Computed values

At the DFT (PBEsol) level, C8H9NSe (P-1) shows a calculated E_gap of 2.02 eV.
At the DFT (r2SCAN) level, ScHfCoZn (P4mm) (spins alternating (001) planes) (remark: doubtful: it includes the strain energy of another functional's geometry) shows an E − E(FM start) of -8.75 meV per Co atom.
According to hybrid DFT (HSE06), C12H20CoN2O12 (C2/m) (at 2 GPa) has a calculated E_gap of 2.76 eV.
At the rev-vdW-DF2 level, SnPtSe4 (C2/m) shows an incompressibility of 43 GPa.
According to hybrid DFT (HSE06), Fe-langasite Sr3Fe3Si2SbO14 (spins 120° order) has a magnetic moment of 0.00 μB per atom.
According to MACE-MPA-0 (machine-learned potential), CdAl4As2P2S (Pm) (-1.5% biaxial strain in the (001) plane) has a strain energy of 5.044 meV per atom and an average in-plane stress (σxx + σyy)/2 (tensile > 0) of -2.412 GPa.
At the DFT (r2SCAN) level, Pb4Cu4TeSSe4 (P-1) (+1.2% biaxial strain in the (100) plane) shows an average volume per atom of 24.0 Å3/atom.
According to DFT (PBEsol), Co2Ir2NiAg (Amm2) has a calculated E_gap of 0.00 eV.
According to DFT (PBEsol), bismuth monotelluride (P6_3/mmc) has an average volume per atom of 40.1 Å3/atom. In experiments on BiTe (P-3m1), the volume is 33.94 Å³/atom (diffraction).
At the SCAN+rVV10 level, MnPdPtO6 (P-31c) (spins alternating (0001) planes) shows a magnetic moment of 0.00 μB per atom.
At the vdW-DF2 level, PtAgO2 (P2/m) shows an incompressibility of 106 GPa.
According to PBEsol+DMFT, Pt5Ni3 (Cmmm) has a maximum dynamically screened moment of a d shell in the paramagnetic state of 0.409 μB, a maximum instantaneous local moment of a d shell of 1.064 μB and a quasi-particle mass in units of the bare band mass of 1.699.
At the hybrid DFT (HSE06) level, Pb2FeTaO6 (P4/mmm) (-2.4% biaxial strain in the (110) plane) (remark: not the ground state) shows a magnetic moment of 0.50 μB per atom.
At the HSE06+D3(BJ) level, C26H12Cl4GaSe14 (P2_1/m) (on the lattice of C26H12Cl4GaS14) shows a calculated E_gap of 0.00 eV.
At the MVS level, Hg3SSe2 (P3m1) (on the lattice of Cd3SSe2) shows a calculated Eg (direct) of 0.458 eV.
According to DFT (PBEsol), TaNb3As2Sb2 (Cm) has an average volume per atom of 18.9 Å3/atom.